Simulation summary

[PET-OMat-S (machine-learned potential)] TiVO4 [Cmmm], +1.5% biaxial strain in the (100) plane: cell volume per atom = 10.8 Å3/atom
[DFT-PBE] NaAuF4 [I4/mcm], +2% biaxial strain in the (110) plane (remark: doubtful): effective mass of electrons = 2.81 m0
[MACE-MPA-0 (machine-learned potential)] HfTa3C4 [Pm-3m]: ΔH_f = -0.77 eV per atom
[DFT-PBE] GeBi2Sb2I2 [R-3m, No. 166] (remark: doubtful: it includes the strain energy of another functional's geometry): ΔH_f = -0.15 eV per atom
[DFT-PBEsol] pyrochlore lanthanum dititanate, -1% equibiaxial strain in (001): calculated band gap E_g = 2.88 eV [lab value: unstrained La2Ti2O7 (P21): optical gap = 4.0 eV]
[DFT-PBE] LaLuNb2O8 [I-4, No. 82] (remark: doubtful): effective mass of electrons = 2.27 m0
[DFT-PBEsol] GaAl2Sb3 [I-4m2, No. 119], under uniaxial strain of +1% in the [001] direction, other dimensions fixed: softest optical mode frequency at q = 0 (negative if unstable) = 54.00 cm⁻¹
[DFT-PBEsol] L11 PtCo: mass density = 16.16 g/cc, average nearest-neighbor distance = 2.622 Å, lattice parameter a = 2.664 Å, lattice parameter c = 12.74 Å, ⟨d⟩ from the Co site to its 12 NNs = 2.643 Å [lab value: PtCo (P4/mmm): density = 15.5 g/cm³]
[DFT-PBE] Sb3GaSe4Te2, free-standing 2D crystal, isotropic in-plane strain of +3%: softest optical mode frequency at q = 0 (negative if unstable) = 25.16 cm⁻¹
[rigid-ion Morse (force field)] ordered Zr0.25Ti0.75O2 [Cm, No. 8], +0.8% equibiaxial strain in (100): cell volume per atom = 13.0 Å3/atom
[DFT-PBEsol] ordered Hf1.5Ti0.5N [Amm2, No. 38]: DOS within ~0.2 eV of E_F = 0.439 states/eV per atom
[DFT (LDA)] ordered Sn0.25Si0.25Ge0.5 [P3m1, No. 156]: lattice parameter a = 4.064 Å, lattice parameter c = 6.750 Å, mass density = 5.022 g/cc, average nearest-neighbor distance = 2.473 Å, min. Si–1NN distance = 2.456 Å, longest center-to-vertex distance in the Si coordination polyhedron = 2.581 Å
[rigid-ion Morse (force field)] rutile germanium(IV) oxide, relaxed from the rutile structure: cell volume per atom = 9.4 Å3/atom [lab value: volume = 9.26 Å³/atom (diffraction)]
[Stillinger-Weber (force field)] HgZnSe2 [P3m1]: bulk modulus B = 59 GPa
[DFT (LDA)] Sn2GeSi2 [R3m], +2% biaxial strain in the (0001) plane, other dimensions held: DOS within ~0.2 eV of E_F = 0.027 states/eV per atom, E_strain = 9.968 meV/atom, ⟨σ_∥⟩ (tension positive) = 3.036 GPa
[DFT (r2SCAN)] VNb2TaO8 [Pm, No. 6]: DOS within ~0.4 eV of E_F = 0.384 states/eV per atom, spin polarisation in the vicinity of the Fermi level = 42.39 %, largest atomic spin magnetic moment = 1.924 Bohr magnetons
[HSE06@PBE] diantimony triselenide [Pnma, No. 62], under uniaxial strain of -1.5% in the [001] direction: calculated band gap E_g = 1.14 eV [lab value: unstrained Sb2Se3 (Pnma): band gap = 1.15 eV]
[DFT (LDA)] NbMoRu3Co3 [Pm, No. 6]: DOS within ~0.2 eV of E_F = 0.939 states/eV per atom
[PBEsol0] aluminium nitride [Fm-3m, No. 225]: calculated minimum vertical band gap = 7.859 eV [lab value: AlN (F-43m): smallest direct gap = 5.93 eV (film, spectroscopic ellipsometry)]
[SCAN] HfTa2Ge6 [C222, No. 21], -3% biaxial strain in (100), no Poisson relaxation: DOS within ~0.2 eV of E_F = 0.225 states/eV per atom
[MACE-MPA-0 (machine-learned potential)] In4Ga3AlN8 [P3m1, No. 156], -1.5% equibiaxial strain in (11-20): cell volume per atom = 13.5 Å3/atom
[DFT-PBE] magnesium wolframate [I41/amd, No. 141] (remark: without LO-TO splitting): highest phonon wavenumber at q = 0 (without LO–TO splitting) = 961 cm⁻¹ [lab value: MgWO4 (wolframite, P2/c): highest zone-centre phonon = 916.8 cm⁻¹ (298 K, highest Raman-active mode, Ag; infrared modes not listed, Raman spectroscopy)]
[DFT-PBEsol] Ti3GeO8 [P3m1, No. 156], -1% equibiaxial strain in (11-20): calculated band gap E_g = 3.58 eV
[DFT-PBEsol] SnGeSi2O8 [Imm2]: calculated band gap E_g = 2.54 eV